r2SCAN run on PtBiTe in Pmn21 finished: volume = 26.4 Å³ per atom
OFR2 run on zincblende beryllium monosulfide, +2% (110) biaxial strain finished: energy relative to the unstrained cell = 7.267 meV/atom, mean in-plane stress, positive in tension = 4.073 GPa
r2SCAN run on Cs4Sr4P2BiAs in I4mm, #107 finished: hole mass (harmonic mean over directions) = 1.030 m_e, highest zone-centre vibration of the computed cell = 195.8 cm⁻¹, energy of mixing from Cs2Sr2PAs and Cs2Sr2PBi in the P4mm structure = 2.245 meV/atom
DD-r²SCANH run on yttrium sulfofluoride in Pnma, #62, at the lattice parameters of LaSF finished: theoretical band gap = 4.73 eV
r²SCAN+SOC run on TaSi in Pnma, #62, +0.5% strain applied along the [001] axis finished: density of states within about 0.2 eV of the Fermi level = 0.468 states/eV per atom, energy relative to the unstrained cell = 0.413 meV/atom, uniaxial stress, positive in tension = 1.719 GPa
MS1 run on MnIn in P6/mmm, #191, -2% strain applied along the [11-20] axis finished: density of states within about 0.2 eV of the Fermi level = 0.566 states/eV per atom, spin polarisation near the Fermi level = -52.14 %, largest spin moment on one atom = 3.732 μB
r2SCAN run on In3GaAs3P in R3m, #160 finished: density = 5.267 g/cm³, mean distance to the nearest neighbour = 2.551 Å, lattice constant a = 4.205 Å, lattice constant c = 41.38 Å, mean distance from the P site to its 4 nearest neighbours = 2.531 Å
r2SCAN run on CoCuGa2 in I-4m2, #119 finished: bulk modulus = 158 GPa
PBEsol run on SrCaSi in P42/mmc, #131 finished: shear modulus (Hill average) = 18.83 GPa, Young's modulus (Hill average) = 47.69 GPa, elastic constant C11 = 60.40 GPa, elastic constant C12 = 28.74 GPa, elastic constant C13 = 13.81 GPa, elastic constant C33 = 72.74 GPa
optB88-vdW run on In5N4P in R3m, #160, -1.5% strain applied along the [0001] axis finished: density of states within about 0.2 eV of the Fermi level = 0.068 states/eV per atom
MACE-MPA-0 (machine-learned potential) run on Rb5AgO2Te in P4/mmm, #123 finished: bulk modulus = 20 GPa
PBEsol run on YNaSTe in R3m, #160, at the lattice parameters of YInSTe finished: lowest optical phonon at the zone centre (negative if imaginary) = 68.37 cm⁻¹
PBEsol run on Ti4GaC2S in P-6m2, #187 finished: density of states within about 0.2 eV of the Fermi level = 0.287 states/eV per atom, shear modulus (Hill average) = 130.8 GPa, Young's modulus (Hill average) = 311.1 GPa, elastic constant C11 = 342.7 GPa, elastic constant C12 = 76.95 GPa, elastic constant C13 = 87.20 GPa
r²SCAN+SOC run on Ti2TaMo3 in Cmmm, +2% uniaxial strain along [100] finished: volume = 16.1 Å³ per atom
r²SCAN+rVV10 run on Co3Al2 in R-3m, #166 finished: density of states within about 0.2 eV of the Fermi level = 0.587 states/eV per atom, spin polarisation near the Fermi level = -36.00 %, largest spin moment on one atom = 1.295 μB
HSE06 run on SrZrCu2 in P4/mmm, #123 finished: density of states within about 0.2 eV of the Fermi level = 0.778 states/eV per atom, mean Fermi velocity = 3.820 10⁵ m/s
HSE06 run on BaAg2As4 in Fddd (remark: doubtful) finished: theoretical smallest direct gap = 0.924 eV
AM05 run on ordered W0.5Mo0.5O3 in R3m, #160, +2% strain applied along the [0001] axis finished: volume = 14.1 Å³ per atom
MACE-MPA-0 (machine-learned potential) run on Nb3P2 in P4/mbm, #127 finished: energy of formation = -0.87 eV per atom
PBEsol run on Co2Ga2Ge in P-3m1, #164 finished: density of states within about 0.2 eV of the Fermi level = 0.652 states/eV per atom, shear modulus (Hill average) = 79.83 GPa, Young's modulus (Hill average) = 206.0 GPa, elastic constant C11 = 269.2 GPa, elastic constant C12 = 122.9 GPa, elastic constant C13 = 95.58 GPa
r2SCAN run on PbLa2SnO6 in R3, #146 finished: lowest optical phonon at the zone centre (negative if imaginary) = 85.19 cm⁻¹
HSE06 run on Sc2MoAl2Ga in C2/m, #12 finished: energy of formation = -0.50 eV per atom
r2SCAN run on Li2CdI4 in Cmmm, #65 finished: lattice constant a = 8.575 Å, lattice constant b = 12.15 Å, lattice constant c = 4.276 Å, density = 4.723 g/cm³, mean distance to the nearest neighbour = 3.011 Å
r2SCAN run on Sr2Ag3In in Cm, #8 finished: mean distance from the Sr site to its 16 nearest neighbours = 3.623 Å
PET-OMat-S+D3(BJ) (machine-learned potential) run on Ag2SrI4 in C2/m, #12 finished: shear modulus (Hill average) = 6.19 GPa, Young's modulus (Hill average) = 16.60 GPa, Poisson's ratio (Hill average) = 0.340, longitudinal speed of sound in a polycrystal = 2.228 km/s, transverse speed of sound in a polycrystal = 1.096 km/s, elastic Debye temperature = 109.7 K
PET-OMat-S (machine-learned potential) run on Nb3Pd in Pm-3n, #223 finished: volume = 17.6 Å³ per atom
PBEsol run on Na2TeO4 in I4/mmm (remark: doubtful: two programs disagree under PBEsol) finished: theoretical band gap = 1.14 eV
LDA run on MnPtCl6 in R-3, #148 finished: net moment = 0.00 μB per atom
PBEsol run on CsRbGeBr4 in I4mm, #107, +2% (110) biaxial strain (remark: doubtful) finished: mean electronic relative permittivity = 5.185, long-wavelength refractive index (mean over directions) = 2.277
SevenNet-0 (machine-learned potential) run on TiNb2Sn in Ama2 finished: lowest optical phonon at the zone centre (negative if imaginary) = 95.14 cm⁻¹
PBEsol run on ZrRuFeSn in F-43m, #216 finished: bulk modulus = 200 GPa
revM11 run on C40 chromium disilicide in P6222, #180, -0.5% (0001) biaxial strain finished: theoretical band gap = 6.13 eV [experiment: unstrained CrSi2 (hexagonal C40, P6222): band gap = 0.4 eV (quoted from earlier experiments)]